orthorhombic perovskite CaHfO₃, O-site F (F_O) (next to 2 Ca and 2 Hf), 1 in 24 by DFT-HSE06 => theoretical widest DOS gap near the Fermi level EF 6.235 eV, theoretical highest occupied to lowest unoccupied eigenvalue gap 0.000 eV
Zr₃TiO₈ (I4̄2m, tetragonal), neutral Zr vacancy (V_Zr) (8-fold site), 24-atom cell by DFT-PBEsol (remark: doubtful: the cell isn't fully relaxed) => cell spin magnetic moment 4 Bohr magnetons, maximum site-projected spin moment 0.431 Bohr magnetons
Na₃InP₂O₈ (C2/m, monoclinic), neutral He interstitial (Heᵢ), 42-atom cell, from the pure elements by r2SCAN+D3(BJ) (remark: doubtful: it includes the strain energy of another functional's geometry) => defect formation enthalpy ΔHf 0.58 eV
MgCd₆Se₆Te (R3m, rhombohedral), neutral Cd vacancy (V_Cd) (site 6 of 6), 42-atom cell, from the pure elements by MACE-MPA-0 (machine-learned potential) => defect formation enthalpy ΔHf 2.23 eV
SrGeH₆ (R3̄m, rhombohedral) by DFT-r2SCAN => volume 10.3 Å³/atom
(112̄0)-oriented PtNi₂Si₃ surface (R3m, rhombohedral), 3.7 Å film by DFT-PBEsol (remark: doubtful: the cells may differ in a second way, such as a distortion that only some of them made, so their differences needn't come from the stated change) => work function 4.89 eV
LuYO₄, (010)-cut slab, about 7 Å thick (on the ordered crystal's own axes) by PBEsol+SOC => electron affinity χ 1.57 eV
CaNi₂Zn₃ (P6/mmm, hexagonal) by DFT-r2SCAN => unit-cell parameter a 8.913 Å, lattice parameter c 4.025 Å; vs measured: a = 8.981, c = 4.066 Å (single crystal, 298 K, single-crystal X-ray diffraction)
MnRhNiGa (F4̄3m, cubic) by r2SCAN+rVV10 (remark: doubtful: it includes the strain energy of another functional's geometry) => enthalpy of formation -0.55 eV atom⁻¹
ZrPtSe₄ (C2/m, monoclinic) by HSEsol => theoretical minimum direct band gap 1.019 eV, orientationally averaged effective hole mass (harmonic average) 0.485 m₀
(1 0 0)-oriented RaAgSF surface (P4/nmm, tetragonal), 6.4 Å film by DFT-HSE06 => theoretical minimum direct band gap 2.363 eV
MgPt₂Ga (I4/mmm, tetragonal), Mg-site Zn (Zn_Mg), 1 in 8 by PET-OMat-S (machine-learned potential) => substitutional energy 0.73 eV
CaAuSb, (10-10) film, about 8 Å thick by DFT-HSE06 => theoretical minimum direct band gap 0.643 eV
Rb2PdSSe (Cmc21), neutral Rb vacancy (9-fold site), 30-atom cell by SCAN+rVV10 (remark: doubtful) => cell spin magnetic moment 1.004 Bohr magnetons
wurtz-stannite Ag₂CdSiS₄, Si-site Ga (Ga_Si), 1 in 4 by AM05 => theoretical widest DOS gap near the Fermi level EF 1.104 eV, theoretical highest occupied to lowest unoccupied eigenvalue gap 0.000 eV; vs measured: undoped Ag2CdSiS4 (Pmn21): band gap = 2.56 eV (powder, diffuse reflectance)
Zr₂NbAg, (110)-cut slab, about 7 Å thick by rMS-RPBEl => work function 3.94 eV
(1 0 1)-oriented Pt₅Zn₄Ga surface (P4/mmm, tetragonal), 8.4 Å film by DFT-HSE06 (remark: doubtful: it includes the strain energy of another functional's geometry) => surface energy γ 1.69 J/m2
(0 1 0)-oriented Sc₂ZrNiAu₂Al₃ surface (Amm2, orthorhombic), 6.2 Å film by DFT-r2SCAN => work function 3.55 eV
TaNbMo2 (Cmm2) by HSE12 => theoretical energy gap 0.00 eV
Mg₆PtGa₂ (P31m, trigonal), Mg-site In (In_Mg) (13-fold site), 1 in 36 by HSE12 => density of electronic states g(E) within roughly 0.4 eV on either side of the Fermi level 0.285 states/eV per atom
HfPt2S3Se3, As substituting for S (site 2 of 3) in a sheet, 1 in 9 by DFT-PBEsol => substitutional energy 0.49 eV
Pd₂Te₃, (101̄0)-cut slab, about 11 Å thick, with S for the outermost Te by DFT-PBEsol => theoretical energy gap 0.00 eV
SrAu₂SiSe₄ (I222, orthorhombic) by DFT-r2SCAN => volume 26.9 Å³/atom
MgAc₂O₄ (I4/mmm, tetragonal) by DFT-r2SCAN => theoretical energy gap 2.97 eV
TiAlN₂ (I4̄2d, tetragonal) by DFT-r2SCAN => unit-cell parameter a 4.517 Å, lattice parameter c 8.858 Å
Sn3Ge3Si8 (P1), neutral Si vacancy (site 1 of 8), 42-atom cell by SG4 => density of electronic states g(E) within roughly 0.4 eV on either side of the Fermi level 0.163 states/eV per atom
Cs2PdHgBr6 (I4/mmm), neutral Hg-on-Cs antisite, 40-atom cell by DFT-HSE06 => theoretical widest DOS gap near the Fermi level EF 1.143 eV, theoretical highest occupied to lowest unoccupied eigenvalue gap 0.915 eV, cell spin magnetic moment 1 Bohr magnetons, maximum site-projected spin moment 0.433 Bohr magnetons
ThRh₂B₂C (I4/mmm, tetragonal), B-site S (S_B), 1 in 10 by r2SCAN+rVV10 => density of electronic states g(E) within roughly 0.4 eV on either side of the Fermi level 0.282 states/eV per atom
(1 0 0)-oriented La₄RuIr surface (Cmmm, orthorhombic), 4.7 Å film by HISS+SOC => work function 2.82 eV
rocksaline MgMoN₂, Mg-site Sr (Sr_Mg), 1 in 8 by DFT-HSE06 => theoretical widest DOS gap near the Fermi level EF 1.096 eV, theoretical highest occupied to lowest unoccupied eigenvalue gap 1.096 eV
(112̄0)-oriented Sc₄Pt₃Ga surface (R3̄m, rhombohedral), 6.9 Å film by PET-OMat-S (machine-learned potential) => surface energy γ 1.09 J/m2
ScHfN₂ (R3̄m, rhombohedral), neutral Hf vacancy (V_Hf), 28-atom cell, from the pure elements by OFR2 (remark: doubtful: it includes the strain energy of another functional's geometry) => defect formation enthalpy ΔHf 3.52 eV